{"compound": "Rh6Bi4O19", "space_group": "P1", "method": "DFT-r2SCAN", "calculated E_gap [eV]": 0.00}
{"compound": "KY2CuS4", "space_group": "Cmcm", "system": "(130) surface", "method": "DFT-r2SCAN", "ionization energy [eV]": 4.44}
{"compound": "Cu2Cd2Zn5GeS10", "space_group": "Pmm2", "method": "r2SCAN+rVV10", "formation energy [eV/atom]": -0.74}
{"compound": "Li2WN2", "space_group": "P63/mmc", "system": "(0001) surface", "method": "DFT-r2SCAN", "surface energy per unit area [J/m2]": 0.12}
{"compound": "ThY2SrTe6", "space_group": "C2/m", "method": "r2SCAN+rVV10", "volume [Å³ per atom]": 37.0}
{"compound": "ZnCN2", "space_group": "I-42d", "method": "G0W0 with spin-orbit coupling", "calculated E_gap [eV]": 5.63, "expt.": "band gap = 4.32 eV (indirect gap)"}
{"compound": "BiSr5P2F", "space_group": "I4/mcm", "system": "face: (0 0 1)", "method": "a learned potential, on slabs that it relaxed and DFT didn't", "weighted surface energy ⟨γ⟩ from the Wulff construction (slabs optimised with an ML potential, not with DFT) [J/m2]": 0.74, "relative area of the predominant {hkl} family on the equilibrium crystal shape (ECS), from MLIP-optimized slabs without DFT reoptimization [%]": 42, "equilibrium crystal shape (ECS) flatness (slabs relaxed by ML potential, not DFT)": 1.05, "elongation of the Wulff construction from slabs optimized with a machine learning interatomic potential but not with DFT": 1, "ECS sphericity from MLFF-relaxed slabs without DFT relaxation": 0.95, "Wulff area fraction of {001} from slabs relaxed with a machine-learned potential and not with DFT [%]": 1}
{"compound": "SnBeCuNaS4", "space_group": "I-4", "system": "(100) slab", "method": "DFT-r2SCAN", "surface energy per unit area [J/m2]": 0.32}
{"compound": "ScAl3O6", "space_group": "R3", "system": "interstitial Cl", "method": "the study of a defect (r2SCAN, against HSE06's band edges)", "ΔHf of the defect at EF = E_VBM + Eg/2 in its most favorable growth limit [eV]": 8.14, "formation energy of interstitial Cl at mid-gap, referenced to elemental Cl [eV]": 6.94}
{"compound": "BeSi2C3", "space_group": "P63/mmc", "system": "V_Si (q = 0)", "method": "DFT-r2SCAN", "remark": "unsure", "vacancy-induced change in total magnetic moment [Bohr magnetons]": 0.00}
{"compound": "β1-Ni3Si", "system": "(221) slab, non-spin-polarized", "method": "DFT-r2SCAN", "surface energy per unit area [J/m2]": 2.42}
{"compound": "TlDy15O23(O2)", "space_group": "P1", "method": "DFT-r2SCAN", "self-trapping energy EST of a hole [eV]": 1.14, "position of the hole polaron level relative to the valence band edge [eV]": 2.51}
{"compound": "K3SbO", "space_group": "Cm", "system": "(31-1) slab", "method": "r2SCAN+rVV10", "remark": "perhaps lowered by a distortion", "surface energy per unit area [J/m2]": 0.38}
{"compound": "La23Se32", "space_group": "P1", "method": "DFT-r2SCAN", "volume [Å³ per atom]": 27.5}
{"compound": "Zn5MgO6", "space_group": "C2/m", "method": "DFT-r2SCAN", "total magnetic moment per atom [μB/atom]": 0.00}
{"compound": "Tl2CuVSe4", "space_group": "P2/c", "system": "(10-2) surface", "method": "r2SCAN+rVV10", "surface energy per unit area [J/m2]": 0.23}
{"compound": "HfPb5Si4O15", "space_group": "P1", "system": "(100) slab", "method": "DFT-r2SCAN", "remark": "perhaps lowered by a distortion", "surface energy per unit area [J/m2]": 0.55}
{"compound": "GeTa4O12", "space_group": "I-4", "method": "DD-r2SCANH with spin-orbit coupling", "calculated E_gap [eV]": 5.70}
{"compound": "VLiO3", "space_group": "Pca21", "method": "r2SCAN+U", "shear modulus [GPa]": 24, "Young modulus [GPa]": 60}
{"compound": "CsPtGa4Sn2", "space_group": "P4/mmm", "system": "(110) surface", "method": "r2SCAN+rVV10", "surface energy per unit area [J/m2]": 0.54}
{"compound": "HfCaSr3O6", "space_group": "R-3c", "method": "DFT-r2SCAN", "calculated E_gap [eV]": 4.47}
{"compound": "CuCdGaS3", "space_group": "I-42d", "method": "DFT-r2SCAN", "formation energy [eV/atom]": -0.72}
{"compound": "ZnBe4Se5", "space_group": "Cmc21", "system": "(530) surface", "method": "r2SCAN+rVV10", "ionization energy [eV]": 6.25}
{"compound": "SnBi9La2O2Se7", "space_group": "Cm", "method": "r2SCAN+rVV10", "volume [Å³ per atom]": 28.9}